Simulation summary

With r2SCAN+rVV10, we obtain for oxygen-site phosphorus (site 1 of 5) in Ba2TiSnO6 in #25 (1/24 substitution) a substitutional energy of 7.7 eV.

With AM05, we obtain for a neutral sulfur-on-selenium antisite in Pb4S2SeTe in #5 (32 atoms/cell) a calculated maximum gap around the Fermi energy of 0.557 eV and a calculated gap between the highest occupied and lowest unoccupied levels of 0.557 eV.

Calculations on TiV5(100) in #65 (film thickness 10.8 Å) with DFT (PBEsol) yield a WF of 4.8 eV.

With HSE06 hybrid DFT, we obtain for a freestanding sheet of MnPt2Se6 in #12 (2L) a largest single-site spin moment (m_max) of 3.702 μ_B.

Calculations on nickel-site manganese in Ni2InO4 in #141 (1/8 substitution) with r2SCAN meta-GGA yield a substitutional energy of -3.3 eV.

With HSEsol+SOC, we obtain for CuGe(10-10) in #194 (film thickness 13.1 Å) a WF of 4.6 eV.

Calculations on MoReS4 in #8 with HSE03 yield a calculated band gap of 0.7 eV.

Calculations on a neutral selenium vacancy (next to 1 Cu, 1 Hf and 2 In) in CuInHfSe4 in #74 (28-atom cell, chemical potentials of the pure elements) with HSE06 hybrid DFT (remark: doubtful: it includes the strain energy of another functional's geometry) yield a formation enthalpy of 2.8 eV.

Calculations on zinc-site titanium in stannite Cu2ZnSiTe4 (1/5 substitution) with r2SCAN0 yield a total spin magnetic moment of the cell of 2 μ_B and a largest single-site spin moment (m_max) of 1.603 μ_B.

Calculations on PbSn2HgSe4 in P2/m with vdW-DF2 yield a calculated band gap of 0.0 eV.

With r2SCAN+rVV10, we obtain for Ru3Rh2CoAl6 in #71 a cell volume per atom of 13 A^3/atom.

Calculations on Nb substituting for Mo (site 6 of 7) in Ti3Mo13 in Amm2 (1 in 26) with DFT (PBEsol) yield a density of electronic states g(E) within roughly 0.4 eV on either side of the Fermi level of 0.629 states/eV per atom.

With mBEEF, we obtain for TaPd in #123 a density of electronic states g(E) within roughly 0.2 eV on either side of the Fermi level of 0.736 states/eV per atom and a mean carrier speed at the Fermi energy of 5.420 10⁵ m/s.

With DFT (PBEsol), we obtain for O substituting for N (next to 1 Zr) in Ba2ZrTiN4 in P4mm (1 in 16) a calculated gap between the highest occupied and lowest unoccupied levels of 0.000 eV.

Calculations on La2PdGa in #123 with DFT-LDA yield a calculated band gap of 0.0 eV.

Calculations on MgHf2Zr2N5 in #8 with DFT (PBEsol) yield a density of electronic states g(E) within roughly 0.4 eV on either side of the Fermi level of 0.213 states/eV per atom and an E_mix (ref. MgHf4N5 and MgZr4N5, both I4/m) of -1.375 meV per atom.

With r2SCAN meta-GGA, we obtain for iron-site osmium in ScFeSi in #129 (1/8 substitution) a substitutional energy of -0.4 eV.

Calculations on Y3ZnGa2(10-10) in #164 (film thickness 4.3 Å) with DFT (PBEsol) yield a WF of 3.3 eV.

With r2SCAN+SOC, we obtain for WTiSiGe3(100) in #5 (film thickness 6.3 Å) a density of electronic states g(E) within roughly 0.2 eV on either side of the Fermi level of 0.603 states/eV per atom.

With r2SCAN meta-GGA, we obtain for antimony-site tellurium (site 2 of 3) in In2Al3Sb5 in #119 (1/15 substitution) a lattice parameter a of 4.474 Å, a length of lattice vector c of 31.87 Å, an average of the 4 shortest interatomic distances from the doping site of 2.850 Å and a ΔV_atom/V_atom of 0.895 %.

With DFT (PBEsol), we obtain for Cd4ZnHgS6 in #8 a Poisson's ratio ν_H in the Hill approximation of 0.363, an isotropic aggregate V_P of 4.123 km s⁻¹, a v_t (polycrystal) of 1.913 km s⁻¹ and a Debye temperature (elastic) of 222.8 K.

With r2SCAN+SOC, we obtain for BaLaS2F(100) in #129 (film thickness 6.3 Å) an ionization energy of 4.2 eV.

Calculations on SnHg3S4 in #121 with r2SCAN meta-GGA yield a lattice parameter a of 6.069 Å, a length of lattice vector c of 12.07 Å, a ρ of 6.339 g cm⁻³, an average nearest-neighbor distance ⟨d_NN⟩ of 2.600 Å and a shortest interatomic contact of 2.574 Å.

Calculations on CsYSnCl6(11-20) in #149 (film thickness 14.3 Å) with HSE12s yield a CBM depth below vacuum of 2.3 eV.

With DFT (PBEsol), we obtain for CuInSn(11-20) in #166 (film thickness 4.5 Å) (remark: doubtful) a density of electronic states g(E) within roughly 0.2 eV on either side of the Fermi level of 0.454 states/eV per atom.

Calculations on a neutral Cu-on-Al antisite in Cu4Al3 in R-3 (28-atom cell) with r2SCAN+D3(BJ)-ATM yield a density of electronic states g(E) within roughly 0.4 eV on either side of the Fermi level of 0.174 states/eV per atom.

Calculations on As3Se4 in #166 with vdW-DF3-opt1 yield a ΔE_f of 0.0 eV per atom.

With rVV10, we obtain for HfSn3S5Se3 in #6 an arithmetic mean of the Voigt and Reuss shear moduli of 18.12 GPa, a polycrystalline Young's modulus (Hill) of 46.20 GPa and a Poisson's ratio ν_H in the Hill approximation of 0.275.

Calculations on Ti substituting for W in Ba2WO5 in Pnma (1 in 4) with r2SCAN+D3(BJ)-ATM yield a calculated maximum gap around the Fermi energy of 2.068 eV and a calculated gap between the highest occupied and lowest unoccupied levels of 0.913 eV. In the lab, undoped Ba2WO5 (Pnma) shows a band gap of 3.9 eV (powder, UV-vis diffuse reflectance).

Calculations on a neutral oxygen vacancy in cubic SrTiO3 (40-atom cell, chemical potentials of the pure elements) with r2SCAN meta-GGA (remark: doubtful) yield a formation enthalpy of 5.9 eV.

Calculations on Ti2Ru3Al in #123 with N12 yield a cell volume per atom of 14 A^3/atom.

With HSEsol, we obtain for NbSn2(101) in #140 (film thickness 8.6 Å) (remark: doubtful: it includes the strain energy of another functional's geometry) an E_surf of 1.2 J m-2.